DFT results

r²SCAN run on bcc tantalum metal(001), 4.9-Å-thick slab finished: calculated band-gap energy = 0.00 eV; vs lab value: bulk Ta (Im-3m): band gap 0 eV (a metal, no gap)
GGA-PBE run on AlB2-type scandium diboride(11-20), 10.9-Å-thick slab finished: WF = 3.69 eV; vs lab value: work function 5 eV (single crystal, (11-20) face, synchrotron X-ray photoemission)
LAK run on ordered Zr0.25Ti0.75CoSb (P-43m, no. 215) finished: harmonic mean of the directional hole effective masses = 1.214 m₀
GGA-PBE run on PdNiGe2(010) (P2_1/m, no. 11), 7.1-Å-thick slab finished: mean nearest-neighbour distance = 2.382 angstrom, z_max − z_min of the slab's atomic positions = 5.321 angstrom, shortest nearest-neighbor distance = 2.311 angstrom
LDA run on SrGaAl (P-6m2), (11-20) surface, 4.4 Å film finished: DOS near E_F (about ±0.2 eV) = 0.571 states/eV per atom
PBE+D3(BJ) run on In2Te3 (diindium tritelluride) (R-3m, no. 166), 2D sheet, 2L finished: DOS near E_F (about ±0.2 eV) = 0.355 states/eV per atom
GGA-PBEsol run on half-Heusler LiCdAs (F-43m), (110) surface, 11.2 Å film (remark: doubtful: it includes the strain energy of another functional's geometry) finished: γ_surf = 0.65 J/m^2
PBE+D3(BJ) run on NbMoSe4 (Pmma, no. 51) (remark: doubtful) finished: DOS near E_F (about ±0.4 eV) = 0.494 states/eV per atom